| crystal | symmetry | system | theory | remark | result | measured |
|---|---|---|---|---|---|---|
| BaBi2O4 | C2/m, monoclinic | biaxial ε∥ = -1.2%, (100) plane | TASK | - | calculated energy gap 3.98 eV | - |
| Cd2Mg3ZnO6 | P1, triclinic | - | HSE06 | - | calculated lowest direct bandgap 2.761 eV; Hill shear modulus 39.26 GPa; aggregate Young's modulus Y (VRH) 106.3 GPa; Hill-averaged Poisson ratio 0.353; polycrystalline longitudinal elastic wave velocity vl 5.984 km/s; shear sound speed (polycrystalline) 2.851 km/s | - |
| LiTlZrF6 | P312, trigonal | biaxial ε∥ = +3%, (0001) plane | LAK | - | calculated lowest direct bandgap 5.914 eV | - |
| PdNiF6 | R-3 | +0.75% shear strain between [0001] and [11-20] | HSE06 | - | calculated energy gap 3.56 eV | - |
| zinc metagermanate | Amm2, orthorhombic | - | HSE06 | - | calculated energy gap 3.29 eV | - |
| LaZnGa | Ima2, orthorhombic | cell parameters taken from LaZnAl | HSE06 | - | density of electronic states g(E) within roughly 0.2 eV on either side of the Fermi level 0.330 states/eV per atom | - |
| Al3NPAs | P3m1, trigonal | at 8 GPa | PBEsol | - | lowest zone-center optical phonon frequency (negative if imaginary) 58.04 cm⁻¹ | - |
| LaHI2 | R3m | - | optB88-vdW | - | lowest zone-center optical phonon frequency (negative if imaginary) 72.47 cm⁻¹ | - |
| CdSnGe2P4 | I-4, tetragonal | cell parameters taken from CdZnGe2P4 | HSE06 | - | calculated energy gap 0.00 eV | - |
| AgHg2GaSe4 | I-42m, tetragonal | - | LDA | - | C44 24.48 GPa; Hill-averaged Poisson ratio 0.371; polycrystalline longitudinal elastic wave velocity vl 3.433 km/s; shear sound speed (polycrystalline) 1.553 km/s; elastic Debye temperature θD 176.2 K | - |
| ceria (CeO2) | Fm-3m, cubic | biaxial ε∥ = +1.5%, (111) plane | PBEsol | without LO-TO splitting | highest-frequency Γ mode without LO–TO splitting 427 cm⁻¹ | unstrained CeO2 (cubic fluorite, Fm-3m): highest zone-centre phonon = 462 cm⁻¹ (powder, Raman spectroscopy) |
| Ru2IrNi2Al5 | P4mm, tetragonal | under uniaxial strain of +3% in the [100] direction | r2SCAN-L | - | density of electronic states g(E) within roughly 0.2 eV on either side of the Fermi level 0.421 states/eV per atom | - |
| MnP-type WP | Pnma | - | PET-OMat-S (machine-learned potential) | without LO-TO splitting | highest-frequency Γ mode without LO–TO splitting 408 cm⁻¹ | - |
| Sn3Si5 | R3m | - | r2SCAN | without LO-TO splitting | highest-frequency Γ mode without LO–TO splitting 465 cm⁻¹ | - |
| AgCuAl2 | Pmm2, orthorhombic | - | HSE06 | - | calculated energy gap 0.00 eV | - |
| Li4AgI5 | R3m, rhombohedral | - | vdW-DF-C09 | - | harmonic average of the effective mass of holes over crystal directions 0.719 m_e | - |
| Cd4S2SeTe | Amm2 | - | r2SCAN0 | - | calculated lowest direct bandgap 2.152 eV | - |
| BeAg2SnTe4 | I-4 | - | PBEsol | - | C33 62.03 GPa; C44 24.31 GPa; Γ-point frequency of the computational cell's topmost phonon branch 438.3 cm⁻¹; Hill-averaged Poisson ratio 0.335; polycrystalline longitudinal elastic wave velocity vl 3.484 km/s; shear sound speed (polycrystalline) 1.735 km/s | - |
| Y2AgSn | Amm2, orthorhombic | - | HSE06 | - | lowest zone-center optical phonon frequency (negative if imaginary) 77.55 cm⁻¹ | - |
| VRu2 | Immm, orthorhombic | - | PBEsol | - | atomic volume 13.3 Å^3/atom | - |
| TiNi2B2 | I4/mmm, tetragonal | - | PBEsol | - | E_form -0.65 eV/atom | - |
| Ti2Sn | P63/mmc | -3% biaxial strain in the (0001) plane | PBEsol | - | lowest zone-center optical phonon frequency (negative if imaginary) -35.35 cm⁻¹ | - |
| Cd3Hg2ZnS6 | P3m1 | - | r2SCAN+SOC | - | harmonic average of the effective mass of holes over crystal directions 0.421 m_e | - |
| ordered Mg0.5Cd0.25Zn0.25O | R-3m, rhombohedral | under uniaxial strain of +2% in the [0001] direction | LDA | - | calculated energy gap 1.67 eV | - |